α-CuInSe2, rhenium incorporated on the indium sublattice (Re_In), substitution level 1/8 by r²SCAN → unit-cell edge length a 5.769 Å, lattice parameter c 11.61 Å, ⟨d_NN⟩ (dopant site, 4-fold coordination) 2.411 Å, ΔV_atom/V_atom -1.693 %
ScBi2Se4Cl in C2/m, no. 12 by rMS-RPBEl → computed energy band gap 1.3 eV
InCrS3, 2D sheet by GGA-PBEsol (remark: doubtful: this method may have relaxed the cell to another structure than the given one) → computed largest eigenvalue gap in the neighborhood of the Fermi level 0.493 eV, computed energy gap between occupied and unoccupied states 0.493 eV
L12 Fe3Ga in Pm-3m, Mo substituting for Fe, 1 in 24 by r²SCAN → density of states within about 0.4 eV of the Fermi energy 0.548 states/eV per atom, spin polarization P close to the Fermi level -32.62 %, net spin magnetisation per cell 57.55 Bohr magnetons, largest atomic spin magnetic moment 2.731 Bohr magnetons
SmSF in P4/nmm, no. 129 by r²SCAN → cell volume per atom 18 A^3/atom [experimental value: volume = 17.18 Å³/atom (diffraction)]
Zr10NiSnSb4 in C2, no. 5, neutral antisite nickel on the zirconium sublattice (Ni_Zr) (6-fold site), cell size N_atoms = 32 by HISS → density of states within about 0.4 eV of the Fermi energy 0.616 states/eV per atom
YSeF in P63/mmc, Te substituting for Se, 1 in 18 by DD-r²SCANH → computed largest eigenvalue gap in the neighborhood of the Fermi level 3.164 eV, computed energy gap between occupied and unoccupied states 3.164 eV
BaCaMnTe3 in Cmcm, no. 63, arsenic incorporated on the tellurium sublattice (As_Te) (6-fold site), substitution level 1/18 by HSE (remark: not the ground state) → computed largest eigenvalue gap in the neighborhood of the Fermi level 1.471 eV, net spin magnetisation per cell 29 Bohr magnetons, largest atomic spin magnetic moment 4.428 Bohr magnetons
Hf3GaN2 in P6_3/mmc, no. 194 by HSE → density of states within about 0.4 eV of the Fermi energy 0.302 states/eV per atom, Hill shear modulus 137.3 GPa, polycrystalline Young's modulus (Hill) 334.1 GPa, elastic stiffness c11 391.3 GPa, elastic stiffness c12 97.20 GPa, elastic stiffness c13 119.2 GPa
MgB2C2 in Pnnm, no. 58, (001) slab, film 6.9 angstroms in thickness by r²SCAN → CBM depth below vacuum 3.6 eV
Sr2Pt3Zn6 in P-62m, no. 189, (10-10) slab, film 6.7 angstroms in thickness by GGA-PBEsol → surface formation energy 1.0 J/m²
SnSeTe in C2/m, (110) surface, 15.1 Å film by HSE (remark: doubtful: this k-mesh is coarse for a metal) → E_vac − E_F 4.9 eV